Calculations on a P_S center in FeIn₂S₄ (space group I4₁/amd) (1-in-16 replacement) with PBEsol yield a lattice parameter along the a axis of 7.426 Å, a c of 10.52 Å, an average distance from the dopant site to its nearest neighbor of 2.260 Å and a lattice volume change on a per-atom basis of 0.263 %.

With PBE, we obtain for Bi2O2Se (space group I4/mmm) a lattice parameter along the a axis of 3.927 Å and a c of 12.40 Å. When it is measured, a = 3.89 Å (body-centred tetragonal layered, X-ray diffraction).

Calculations on Ni₃Al₄ (space group C2/m) with PBEsol yield a lattice parameter along the a axis of 8.648 Å, a unit-cell parameter b of 3.277 Å, a c of 6.125 Å and a conventional-cell β of 95.12 °.

With r2SCAN, we obtain for Sb substituting for Nb (site 4 of 5) in Zr2TaNb5N5 (space group Pmm2) (1 in 10) a lattice parameter along the a axis of 4.390 Å, a unit-cell parameter b of 4.576 Å, a c of 8.754 Å, an average distance from the impurity site to the 4 nearest atoms of 2.465 Å and a lattice volume change on a per-atom basis of 2.745 %.

Calculations on a N_S center (next to 3 V) in ScVS₂Se₂ (space group P3m1) (1-in-8 replacement) with PBE+D3(BJ) yield a lattice parameter along the a axis of 3.325 Å, a c of 12.36 Å, an average distance from the impurity site to the 3 nearest atoms of 1.959 Å and a lattice volume change on a per-atom basis of -1.210 %.

With PBEsol, we obtain for a Sc_In center (site 1 of 3) in In₃GaO₆ (space group R3) (1-in-12 replacement) a lattice parameter along the a axis of 5.382 Å, a c of 14.21 Å, an average distance from the impurity site to the 6 nearest atoms of 2.139 Å and a lattice volume change on a per-atom basis of -0.507 %.

With rev-vdW-DF2, we obtain for r-BN a lattice parameter along the a axis of 2.512 Å, a c of 9.771 Å, a mass per unit volume of 2.315 g/cm^3, an average nearest-neighbour interatomic distance of 1.450 Å and an average layer spacing d_avg of 3.257 Å. As measured, it has a = 2.504, c = 9.998 Å (3-layer polytype, powder XRD) and a density of 2.25 g/cm³ (rhombohedral).

Calculations on Ga₇AlAs₈ (space group Cm) with PBE yield a lattice parameter along the a axis of 14.12 Å, a unit-cell parameter b of 8.151 Å and a c of 7.058 Å.

Calculations on Al substituting for Si (site 1 of 2) in HfSiO4 (space group P21) (1 in 4) with PBEsol yield a lattice parameter along the a axis of 8.079 Å, a unit-cell parameter b of 8.141 Å, a c of 8.024 Å, an average distance from the impurity site to the 4 nearest atoms of 1.749 Å and a lattice volume change on a per-atom basis of 5.634 %.

Calculations on KYF₂I₂ (space group R3m) with PBE+D3(BJ) yield a lattice parameter along the a axis of 4.194 Å, a c of 32.09 Å, a mass per unit volume of 4.278 g/cm^3, an average nearest-neighbour interatomic distance of 2.636 Å and an average layer spacing d_avg of 10.70 Å.

Calculations on an Y_Ta center in a sheet of TaSnS₄ (1-in-6 replacement) with r2SCAN yield a lattice parameter along the a axis of 3.622 Å, a unit-cell parameter b of 6.462 Å, a vertical height h between the lowest and highest atoms of 3.138 Å, an average distance from the impurity site to the 6 nearest atoms of 2.723 Å and a per-atom area change ΔA/A_0 of 1.501 %.

With PBEsol, we obtain for a Sn_Al center (site 1 of 5) in Ga₂Al₅As₅Sb₂ (space group Cm) (1-in-15 replacement) a lattice parameter along the a axis of 7.153 Å, a unit-cell parameter b of 4.130 Å, a c of 23.62 Å, an average distance from the impurity site to the 4 nearest atoms of 2.726 Å and a lattice volume change on a per-atom basis of 1.650 %.